Simulation summary

| Formula | Space group | Theory | V/N [Å³ per atom] | expt. |
|---|---|---|---|---|
| Th2N2S | P-3m1 | HSE | 19.2 | - |
| N2SeS2O2 | P21 | r2SCAN+D4 | 17.6 | - |
| B1 radium sulphide | - | GGA-PBE | 36.4 | - |
| NaAuC2 | P4/mmm | r²SCAN | 18.1 | - |
| NiPdS2 | Pm | GGA-PBE | 16.2 | - |
| tetragonal strontium dicarbide | - | r²SCAN | 19.1 | volume = 19.09 Å³/atom (diffraction) |
| Mg2AsN3 | Cmc2_1 | r²SCAN | 12.0 | - |
| Cr3GeO6 | R-3 | r2SCAN+U | 11.1 | - |